When Th2O2S (space group P-3m1) is calculated with DFT-r2SCAN, the cell volume per atom is 18.2 A^3/atom.
We ran DFT-HSE06 on CsZr$_{2}$N$_{3}$ (cesium zirconium nitride) (space group No. 139) and found that its cell volume per atom is 16.3 A^3/atom.
Experimentally, Sb2Se3 (Pnma) has a volume of 26.92 Å³/atom (diffraction). We ran r2SCAN+rVV10 on Sb$_{2}$Se$_{3}$ (space group No. 14) and found that its cell volume per atom is 28.6 A^3/atom.
When the Sc-Ti-Al compound Sc$_{2}$Ti$_{19}$Al$_{39}$ (space group No. 47) is calculated with DFT-r2SCAN, the cell volume per atom is 16.0 A^3/atom.
We ran r2SCAN+rVV10 on AcSBr (space group Pbca) and found that its cell volume per atom is 32.1 A^3/atom.
When Cr2CN (space group P-6m2) is calculated with DFT-r2SCAN, the cell volume per atom is 8.0 A^3/atom.
We ran DFT-r2SCAN on Na$_{2}$Si$_{3}$O$_{7}$ (space group No. 15) and found that its cell volume per atom is 10.1 A^3/atom.
When Ag14Sb12O37 (space group R-3) is calculated with DFT-r2SCAN, the cell volume per atom is 13.4 A^3/atom.
We ran r2SCAN+rVV10 on Sr$_{3}$Mg$_{2}$As$_{2}$Se$_{2}$ (space group No. 166) and found that its cell volume per atom is 27.3 A^3/atom.
When VO$_{2}$F (space group No. 9) is calculated with DFT-r2SCAN, the cell volume per atom is 12.2 A^3/atom.
When Rb13Ag2P5 (space group Cmcm) is calculated with r2SCAN+rVV10, the cell volume per atom is 36.6 A^3/atom.
We ran DFT-r2SCAN on NbCuSi (niobium copper silicide) (space group No. 63) and found that its cell volume per atom is 14.6 A^3/atom.
When Zr$_{14}$Nb$_{3}$C$_{16}$O$_{2}$ (space group No. 164) is calculated with DFT-r2SCAN, the cell volume per atom is 12.6 A^3/atom.
When LaY2In3O9 (space group Pnma) is calculated with DFT-HSE06, the cell volume per atom is 13.2 A^3/atom.
We ran r2SCANh on Ag$_{12}$Hg$_{6}$Ge$_{5}$RuS$_{24}$ (space group No. 1) and found that its cell volume per atom is 23.1 A^3/atom.
We ran DFT-r2SCAN on LaHfSb (lanthanum hafnium antimonide) (space group No. 139) and found that its cell volume per atom is 27.9 A^3/atom.
We ran DFT-r2SCAN on NaYOs$_{3}$Si$_{3}$ (sodium yttrium osmium silicide) (space group No. 129) and found that its cell volume per atom is 17.7 A^3/atom.
We ran DFT-r2SCAN on SnGe$_{4}$O$_{9}$ (space group No. 5) and found that its cell volume per atom is 12.8 A^3/atom.
Experimentally, Al5C3N (P63mc) has a volume of 11.22 Å³/atom (diffraction). We ran DFT-r2SCAN on Al$_{5}$C$_{3}$N (space group No. 186) and found that its cell volume per atom is 11.3 A^3/atom.
We ran DFT-r2SCAN on K$_{2}$Sc$_{6}$S$_{9}$ (potassium scandium sulfide) (space group No. 162) and found that its cell volume per atom is 22.3 A^3/atom.
As measured, Ca3(PO4)2 (R-3m) has a volume of 11.42 Å³/atom (diffraction). We ran DFT-r2SCAN on Ca$_{3}$(PO$_{4}$)$_{2}$ (space group No. 2) and found that its cell volume per atom is 13.0 A^3/atom.
When MnFe3Ga (space group P21/m) is calculated with DFT-r2SCAN, the cell volume per atom is 12.6 A^3/atom.
When La$_{2}$MgO$_{4}$ (lanthanum magnesium oxide) (space group No. 64) is calculated with DFT-r2SCAN, the cell volume per atom is 13.7 A^3/atom.
We ran DFT-r2SCAN on Rb$_{3}$Pd$_{9}$Ge$_{4}$Si$_{2}$ (space group No. 63) and found that its cell volume per atom is 19.1 A^3/atom.